First-principles data

We ran HISS+SOC on a film, in (100) orientation, of LaNiCuSi2 (~8 Å thick, indexed on the ordered crystal's axes, outermost Cu replaced by Ag) and found that its calculated band gap is 0.00 eV.

We ran HISS on Au2Ga2Sn(0001) (P6_3/mmc) (film 6.4 angstroms in thickness) and found that its calculated band gap is 0.00 eV.

We ran PBEsol on a neutral Zn vacancy in CdZn3Sn2O8 (R-3m) (28-atom cell) and found that its net spin moment of the cell is 2 μB and its largest spin moment on one atom is 0.186 μB.

We ran HSE06+D3(BJ) on the neutral Hf vacancy in HfSeH2 (R-3m) (32-atom host supercell, chemical potentials taken from the elemental phases) (remark: doubtful: it includes the strain energy of another functional's geometry) and found that its formation energy is 7.01 eV.

When Co3Al(110) (Fm-3m) (film 5.9 angstroms in thickness) is calculated with HISS (remark: doubtful: the cells may be in different spin or electronic states, so their differences needn't come from the stated change), the density of states within about 0.2 eV of the Fermi level is 0.236 states/eV per atom, the spin polarisation near the Fermi level is 30.10 % and the largest spin moment on one atom is 2.138 μB.

We ran HSE06 on InAl4P4As (Imm2) and found that its calculated widest gap near the Fermi level is 1.946 eV and its calculated gap between filled and empty levels is 1.946 eV.

We ran HISS on a Ni-for-Pt substitution (8-fold site) in Y2HfPt3Si4 (P-4m2) (1 in every 9 substituted) and found that its density of states within about 0.4 eV of the Fermi level is 0.249 states/eV per atom.

We ran PET-OMat-S (machine-learned potential) on Sr6Rh2Ag(10-11) (P-31m) (film 9.5 angstroms in thickness) and found that its surface energy is 0.35 J/m2.

We ran r2SCAN on YRhAl4Ge2 (R-3m) and found that its lattice constant a is 4.094 Å and its lattice constant c is 31.62 Å.

We ran PBEsol on the neutral Zr vacancy (3-fold site) in Zr4GaC3 (P6_3/mmc) (48-atom host supercell, chemical potentials taken from the elemental phases) and found that its formation energy is 5.75 eV.

When NiCuSb2 (P-3m1) is calculated with r2SCAN, the lattice constant a is 4.063 Å, the lattice constant c is 5.109 Å, the density is 8.316 g/cm³, the mean distance to the nearest neighbour is 2.584 Å and the shortest distance between two atoms is 2.554 Å. In the lab, it shows a = 4.051, c = 5.138 Å (diffraction).

We ran r²SCAN+SOC on Hf4C3N (P4/mmm) (remark: doubtful: it includes the strain energy of another functional's geometry) and found that its formation energy is -1.38 eV/atom.

When the neutral Ba vacancy in BaPd3Ga4 (P4/mmm) (supercell size: 32 atoms) is calculated with r2SCAN, the density of states within about 0.4 eV of the Fermi level is 0.442 states/eV per atom.

We ran PBEsol on an Ir-for-Co substitution (site 2 of 2) in TaMoCo4Pt2 (Amm2) (1 in every 16 substituted) and found that its density of states within about 0.4 eV of the Fermi level is 0.853 states/eV per atom, its spin polarisation near the Fermi level is -7.82 %, its net spin moment of the cell is 5.057 μB and its largest spin moment on one atom is 0.493 μB.

We ran LDA on a Br-for-O substitution in HHgOF (P2_12_12_1) (1 in every 8 substituted) and found that its calculated widest gap near the Fermi level is 0.789 eV and its calculated gap between filled and empty levels is 0.000 eV.

When the (10-11) surface of KRuO3 (R-3m) (13.4 Å film) is calculated with HSE06 (remark: doubtful: it includes the strain energy of another functional's geometry), the surface energy is 0.19 J/m2.

When a Cu-for-Zn substitution in a sheet of SnZnS2 (1 in every 8 substituted) is calculated with HSE12 (remark: doubtful), the ionization energy is 6.43 eV.

We ran LDA on a neutral As-on-Ga antisite defect (site 3 of 3) in Ga3Al4P2As5 (R3m) (56-atom host supercell, chemical potentials taken from the elemental phases) (remark: doubtful: it includes the strain energy of another functional's geometry) and found that its formation energy is 2.02 eV.

We ran r²SCAN+rVV10 on a Ta-for-W substitution in WAl3 (Pmm2) (1 in every 8 substituted) and found that its density of states within about 0.4 eV of the Fermi level is 0.320 states/eV per atom.

When a Br-for-As substitution in NiAs-type aluminum arsenide (1 in every 24 substituted) is calculated with PET-MAD-S 1.6 (machine-learned potential), the substitution energy is -0.65 eV.

When In2Al3P2As3(100) (Imm2) (film 8.1 angstroms in thickness) is calculated with PBEsol, the ionization energy is 5.15 eV.

When a Ti-for-Ca substitution (11-fold site) in Ca2AuGe2 (C2/m) (1 in every 12 substituted) is calculated with PBEsol, the substitution energy is 1.62 eV.

When the (11-20) surface of Cr2ZnC (R-3m) (4.2 Å film) is calculated with PBEsol, the work function is 4.07 eV.

When the (11-20) surface of lutetium(III) telluride (Lu2Te3) (R-3) (film 14.6 angstroms in thickness) is calculated with HSE06, the calculated smallest direct gap is 1.796 eV.

We ran N12 on Ag5Cu (Cm) and found that its density of states within about 0.2 eV of the Fermi level is 0.267 states/eV per atom.

We ran PET-OMat-S (machine-learned potential) on a neutral Zr-on-Co antisite defect in ZrNbCo4 (F-43m) (24-atom host supercell, chemical potentials taken from the elemental phases) and found that its formation energy is 1.33 eV.

When Ti3MoC3(001) (Cmcm) (film 6.4 angstroms in thickness) is calculated with HSE06, the work function is 4.10 eV.

We ran r²SCAN+SOC on YHf5In8 (P4/mbm) (dopants on mutually distant sites) (remark: doubtful: it includes the strain energy of another functional's geometry) and found that its interaction energy of the pair (negative for attraction) is 0.008 eV.

We ran r²SCAN+rVV10 on CsHO (Pnma) and found that its volume is 17.8 Å³/atom.

When PrSF(100) (P4/nmm) (film 3.9 angstroms in thickness) is calculated with HSE06, the net magnetic moment is 0.67 μB/atom.

When the neutral Ta vacancy (site 2 of 3) in TiTa3Mo4 (P4/mmm) (supercell size: 32 atoms) is calculated with r²SCAN+SOC, the density of states within about 0.4 eV of the Fermi level is 0.938 states/eV per atom.

When Co4Sb4TeS3 (P1) is calculated with OFR2 (remark: doubtful: it includes the strain energy of another functional's geometry), the formation energy is -0.37 eV/atom.